Computed values

At the DFT-HSE06 level, Ba3Au2Zn2As4 in P-3m1 shows a volume of 26.3 A^3/atom.

At the PET-MAD-S 1.6+D3(BJ) (machine-learned potential) level, gamma-GaSe in R3m shows a volume of 24.4 A^3/atom. In the lab, GaSe (P63/mmc) shows a volume of 24.24 Å³/atom (diffraction).

At the DFT (LDA) level, potassium yttrium fluoride (KYF₄) in P4/mmm shows a volume of 14.1 A^3/atom. Experiment gives KYF4 (P32) a volume of 15.83 Å³/atom (293 K, diffraction).

According to HISS, BaNbP₂O₈ in C2/m has a volume of 14.6 A^3/atom.